ScRhO3 (R-3)
functional: r²SCAN+rVV10
density ρ: 5.89 g/cc
energy relative to competing phases: 75 meV atom⁻¹
cohesive energy per atom: 6.07 eV/atom

zircon-type ScAsO4
functional: r2SCAN
density ρ: 4.41 g/cc
energy relative to competing phases: -117 meV atom⁻¹
cohesive energy per atom: 5.51 eV/atom

SrCaSi (Pnma)
functional: r2SCAN
E_f: -0.5 eV/atom

SnClF (Pnma)
functional: r²SCAN+rVV10
cell volume per atom: 23 Å^3/atom
observed: volume 22.59 Å³/atom (diffraction)

BAsH4 (Amm2)
functional: r²SCAN+rVV10
net magnetic moment μ: 0.0 μB per atom

TlBa2BiS4 (C2/m)
functional: r²SCAN+rVV10
E_f: -1.5 eV/atom

Ti2PbC MAX phase
functional: r²SCAN+rVV10
cell volume per atom: 15 Å^3/atom

Tl2(IO3)I (P-1)
functional: r²SCAN+rVV10
net magnetic moment μ: 0.0 μB per atom

CaNi2As2 (I4/mmm)
functional: r2SCAN
net magnetic moment μ: 0.0 μB per atom

PaS3 (Pm-3m)
functional: r²SCAN+rVV10
net magnetic moment μ: 0.0 μB per atom

Zn12Sb2S15 (Cm)
functional: HSE06
calculated Eg^dir: 2.43 eV
calculated band gap with SOC: 2.20 eV

Rb2(N3)I (P4/mbm)
functional: HSE06
calculated energy band gap: 5.3 eV

Tb3CuGeO7 (P6_3)
functional: r2SCAN
maximum electromechanical coupling coefficient k_t²: 31.0 %
maximum longitudinal piezoelectric coefficient d33: 79.6 pC/N
maximum longitudinal piezoelectric stress coefficient: 2.71 C/m²
highest e31,f of a substrate-clamped film: 2.82 C/m²
piezoelectric voltage coefficient g33 along the direction of its maximum: 227.0 mV m/N
max. harvester FoM e31,f²/ε: 33.8 GPa

ReOs (Pmma)
functional: time-dependent r²SCAN
energy of the dominant peak in the electron energy-loss spectrum from time-dependent DFT: 29.9 eV

Li2Be2O3 (C2/m)
functional: r2SCAN
optical dielectric constant: 2.79
frequency of the lowest-lying optical mode: 314 cm⁻¹
highest Γ-point phonon frequency including LO–TO splitting: 1130 cm⁻¹
reciprocal effective permittivity for polarons (1/ε∞ − 1/ε0): 0.247

BaCeO3 (Pm-3m)
functional: r²SCAN+rVV10
cell volume per atom: 17 Å^3/atom
observed: BaCeO3 (Pnma): volume 17.11 Å³/atom (diffraction)

BaSrGa2 (Amm2)
functional: LDA
dimensionless spin-fluctuation-mediated repulsion μₛ: 0.68

MgCdO2 (R-3m)
functional: HSE06
calculated energy band gap: 2.9 eV

ZnInPS (Pmn21)
functional: HSE06
calculated energy band gap: 1.8 eV

Ba3Zr2S7 (I4/mmm)
functional: r²SCAN, of the electrons alone, at long wavelengths
optical birefringence: 0.122
refraction index: 2.661

BaSrHf2O6 (Imm2)
functional: G0W0 from r²SCAN
smallest direct energy gap from single-shot GW with r²SCAN orbitals and eigenvalues: 6.16 eV
Eg,dir − Eg (G0W0 on r2SCAN): 0.12 eV

PbZnGeSe4 (I222)
functional: r2SCAN
net magnetic moment μ: 0.0 μB per atom

LiN (Immm)
functional: r2SCAN
cell volume per atom: 9 Å^3/atom

LiSn (Pm-3m)
functional: r²SCAN+rVV10
net magnetic moment μ: 0.0 μB per atom

CsPbF3 (R3c)
functional: G0W0 from r²SCAN (with r²SCAN's spin-orbit coupling added)
calculated spin-orbit-corrected G0W0 minimum direct gap: 5.32 eV
calculated minimum direct gap minus fundamental gap from G0W0 with spin-orbit coupling: 0.02 eV

LiPb2InSe4 (P2/m)
functional: r²SCAN+rVV10
cell volume per atom: 25 Å^3/atom

As4Te5I2 (R-3m)
functional: r²SCAN+D4
electron effective mass m*: 0.41 m0

BaSnS2 (Pmn2_1)
functional: HSE06
calculated energy band gap: 1.4 eV
observed: BaSnS2 (monoclinic, P21/c): band gap 2.4 eV

Na2SiN2 (Ibam)
functional: r²SCAN, of the electrons alone, at long wavelengths
refraction index: 1.852
optical birefringence: 0.210

RbSeO2F (Pc)
functional: r2SCAN
cell volume per atom: 18 Å^3/atom

Ti5Ru7Sb3 (R3m)
functional: r2SCAN
density ρ: 9.21 g/cc
energy relative to competing phases: 27 meV atom⁻¹
cohesive energy per atom: 5.66 eV/atom
N(EF): 0.55 per eV per atom

Li4H (Pm-3m)
functional: PBEsol
intrinsic resistivity at 300 K: 38 uOhm cm